Simulation summary

formula	space group	case	functional	remark	result	experimental value
tetragonal FePd3PtNi3	P-4m2	-	PBE	-	DOS near E_F (about ±0.2 eV) 1.072 states/eV per atom; electron spin polarization in an energy window around E_F -57.92 %; highest spin moment of any atom 3.088 μB	-
orthorhombic RhCo3	Cmmm	-0.8% biaxial strain in the (010) plane	PBE	-	unit-cell edge length a 5.099 Å; cell parameter along the b axis 7.239 Å; c 2.565 Å; D_calc 9.814 g/cm^3; mean NN distance 2.549 Å; shortest bond length from Co to its first coordination sphere 2.549 Å	-
tetragonal PbSnO2	P4mm	+1% uniaxial strain along [001]	PBE+D3(BJ)	-	calculated smallest direct gap 1.788 eV	-
Ti	Fm-3m	-	GFN1-xTB (tight binding)	-	θ_D^el 482.6 K	Ti (hcp, P63/mmc): Debye temperature 420 K (determined near 4 K)
orthorhombic Zr3Nb3Ga2	Pmm2	on the lattice of Ta3Nb3Ga2	PBEsol	-	mean NN distance 2.622 Å; mean Zr-site bond distance (CN = 14) 2.979 Å	-
orthorhombic Ba2PbP2	Cmc2_1	-	PET-OMat-S (machine-learned potential)	-	softest optical mode frequency at q = 0 (negative if unstable) 37.54 cm-1	-
orthorhombic RuMoGe2Si2	Amm2	-	PBE	-	DOS near E_F (about ±0.2 eV) 0.556 states/eV per atom	-
orthorhombic HfZrSi2Se8	C222	-	r2SCAN	-	D_calc 5.013 g/cm^3; mean NN distance 2.481 Å; unit-cell edge length a 7.137 Å; cell parameter along the b axis 12.45 Å; c 7.137 Å; mean Si-site bond distance (CN = 6) 2.503 Å	-
zinc-blende GaP	F-43m	-	PBE	-	V/N 20.8 A^3/atom	volume 20.24 Å³/atom (diffraction)
tetragonal Cu2Mn2PAs	P4mm	-	PBEsol	-	ΔE_f -0.17 eV per atom	-
orthorhombic GeSn3O8	Cmmm	-	r²SCAN+rVV10	-	calculated VBM–CBM gap 1.15 eV	-
monoclinic Nb2AsP	Cm	-1% uniaxial strain along [001]	PBEsol	-	V/N 16.3 A^3/atom	-
alpha-cristobalite germanium oxide	P4_12_12	-	PBEsol	-	unit-cell edge length a 4.980 Å; c 7.185 Å; D_calc 3.900 g/cm^3; mean NN distance 1.753 Å; shortest bond length from O to its first coordination sphere 1.753 Å; longest O bond length in the first coordination shell 1.756 Å	a = 4.99, c = 7.06 Å (α-cristobalite type); GeO2 (amorphous): density 3600 kg/m³
monoclinic Li2TlVO4	P2/c	-	PBE+U	-	magnetic moment 0.00 μB per atom	-
HfZrTi2Se8	-	sheet	LDA	doubtful	DOS near E_F (about ±0.2 eV) 0.185 states/eV per atom	-
trigonal Au4Ag5Sn3	P3m1	+1.2% biaxial strain in the (0001) plane	PBEsol	-	DOS near E_F (about ±0.4 eV) 0.239 states/eV per atom; mean in-plane stress σ_∥ (positive = tensile) 1.970 GPa	-